Calculated properties

BaLiBiTe3 [No. 11]; r2SCAN; calculated energy gap 1.47 eV
Mg4ZrAg5 [No. 123]; LDA; calculated energy gap 0.00 eV
Re2SSe2Te [No. 2], isolated sheet, 1 monolayer; vdW-DF3-opt2; calculated energy gap 1.21 eV
Mg3NiPd2Ga3 [No. 189]; r2SCAN+rVV10; calculated energy gap 0.00 eV
Sr3Al2Si2 [Immm], (010) surface, 11.9 Å film; r2SCAN; calculated energy gap 0.00 eV
PdCuZnAl, (110)-oriented film, thickness of about 11 Å, with substitution of the outermost Al by Ga; LDA; calculated energy gap 0.00 eV
Sn2PtS6 [R-3], sheet, 2 layers; GW (G0W0 from PBE); calculated energy gap 3.10 eV
ScZrSe, (101)-oriented film, around 10 Å in thickness, indices relative to the ordered structure's axes, outermost Sc exchanged for Y; MS-B86bl; calculated energy gap 0.00 eV
Li2TlAsS4 [I-42m], (100) surface, 16.5 Å film; HSE06; calculated energy gap 2.48 eV
InAlAsSb [No. 59], (100) surface plane, film 7.5 angstroms in thickness; HISS; calculated energy gap 0.00 eV
Sr2Pd3 [Cmce], (110) surface, 7.2 Å film; r2SCAN+D3(BJ)-ATM; calculated energy gap 0.00 eV
ordered W1.5Mo0.5Cr [No. 123], (110) surface plane, film 8.6 angstroms in thickness; PBEsol; calculated energy gap 0.00 eV
Cd2Zn4SSe5 [No. 8]; HSE06; calculated energy gap 2.04 eV
MnFe3CoPd2Ni [No. 12]; HSE06; calculated energy gap 0.00 eV
ScAu5, (010) film, about 8 Å thick, with Pt for the outermost Au; HSE06; calculated energy gap 0.00 eV
WSSe [No. 62], isolated sheet, 2 layers thick; r2SCAN+D3(BJ); calculated energy gap 1.49 eV [experiment: WSSe (P3m1): optical gap 1.9 eV (film, 1 layer, 0 K, photoluminescence)]
As2SSe2 [No. 12]; LDA; calculated energy gap 0.40 eV [experiment: As2SSe2 (amorphous): optical gap 1.94 eV]
Cu3Au-type Pt3Sn, (111) surface plane, film 9.3 angstroms in thickness; r2SCAN+SOC; calculated energy gap 0.00 eV
Nb2Ru [No. 164], (11-20) surface plane, film 9.0 angstroms in thickness; HSE06; calculated energy gap 0.00 eV
InSbSTe2 [Pm], sheet, 1 layer; HSE06+D3; calculated energy gap 0.98 eV
BaMgAg [No. 62]; HSE06; calculated energy gap 0.00 eV
2H delafossite copper(I) aluminate, (10-10) surface plane, film 4.9 angstroms in thickness; BEEF-vdW; calculated energy gap 1.46 eV
NiTi [No. 62], (010) surface plane, film 6.1 angstroms in thickness; LDA; calculated energy gap 0.00 eV [experiment: bulk NiTi (phase not stated): band gap 0 eV (metallic, no gap)]
MgSc4Al5 [No. 123], (101) surface plane, film 6.2 angstroms in thickness; HSEsol; calculated energy gap 0.00 eV
MgHg2S3 [Cmc21]; optPBE-vdW; calculated energy gap 0.68 eV
CsTl2NbTe4 [No. 121], (001) surface plane, film 9.0 angstroms in thickness; r2SCAN+D3(BJ); calculated energy gap 1.96 eV
NiCuAl [No. 63], (010) surface plane, film 5.9 angstroms in thickness; r2SCAN; calculated energy gap 0.00 eV
Ta2NiS4 [No. 164], isolated sheet, 2 layers thick; v2-sregTM; calculated energy gap 0.00 eV
Hf2Cu2GeSiSb2 [No. 115]; PBEsol; calculated energy gap 0.00 eV
MoPt6Ni5, (001) film, about 11 Å thick ({110} on the underlying tetragonal axes), with Pd for the outermost Ni; HSE06; calculated energy gap 0.00 eV
thallium nickelate (TlNiO3) [No. 62], (001) surface plane, film 7.8 angstroms in thickness; r2SCAN; calculated energy gap 0.00 eV
HfNbCSn, (10-10) film, about 8 Å thick; HISS; calculated energy gap 0.00 eV